| compound | symmetry | case | functional | remark | result | experiment |
|---|---|---|---|---|---|---|
| uranium borocarbide | #63 | +0.8% biaxial strain in the (001) plane | DFT (r2SCAN) | - | lattice constant a 3.648 Å; lattice constant b 12.01 Å; lattice constant c 3.269 Å; density 12.10 g/cm³; mean distance to the nearest neighbour 1.839 Å; shortest distance from B to its first shell of neighbours 1.581 Å | UBC (Cmcm): a = 3.59, b = 11.978, c = 3.347 Å (X-ray diffraction, on the paper's own axes) |
| AuCuS | #63 | - | MACE-MPA-0 (machine-learned potential) | - | volume 19.2 Å³/atom | - |
| Fe2Co3Cu3 | #115 | - | PET-OMat-S (machine-learned potential) | - | lowest optical phonon at the zone centre (negative if imaginary) 138.8 cm⁻¹ | - |
| RuWO5 | #38 | - | DFT (r2SCAN) | - | lattice constant a 3.736 Å; lattice constant b 3.922 Å; lattice constant c 12.35 Å; density 6.696 g/cm³; mean distance to the nearest neighbour 1.882 Å; shortest distance from Ru to its first shell of neighbours 1.868 Å | - |
| wurtzite ZnTe | P63mc | -2% uniaxial strain along [11-20] | PET-OMAD-S+D3(BJ) (machine-learned potential) | - | energy relative to the unstrained cell 2.339 meV/atom; uniaxial stress, positive in tension -1.399 GPa | - |
| AuTlI4 | C2/m | at 1 GPa | hybrid DFT (HSE06) | - | volume 39.6 Å³/atom | - |
| SrSc2TiO6 | #123 | - | DFT (r2SCAN) | doubtful | electron effective mass 1.27 m_e | - |
| ZrRuSi | P4/nmm | - | DFT (r2SCAN) | - | density of states within about 0.2 eV of the Fermi level 0.451 states/eV per atom; energy relative to the Pnma structure 133.7 meV/atom | - |
| Ru3CoAl4 | #65 | - | DFT (LDA) | - | density of states within about 0.2 eV of the Fermi level 0.719 states/eV per atom | - |
| Ruddlesden–Popper Sr3V2O7 | #139 | - | WC | - | magnetic moment 0.03 μB/atom | - |
| CrGa | #221 | +1.6% uniaxial strain along [111] | MACE-MPA-0 (machine-learned potential) | - | volume 14.6 Å³/atom | unstrained CrGa (R-3m): volume 13.78 Å³/atom (diffraction) |
| Mg2MnIBr5 | Cm | spins alternating (110) planes | rVV10 | - | magnetic moment 0.00 μB/atom | - |
| In2Ga2PSb3 | #156 | at 6 GPa | r2SCAN0 | doubtful | computed smallest direct gap 0.558 eV | - |
| Pb3Hg5S7Se | #156 | - | PET-OMat-S (machine-learned potential) | - | volume 30.6 Å³/atom | - |
| GeSi4C4Sn | Cm | - | LAK | - | density of states within about 0.2 eV of the Fermi level 0.057 states/eV per atom | - |
| In4NAs3 | #25 | - | DFT (r2SCAN) | - | longest distance from In to its first shell of neighbours 2.608 Å | - |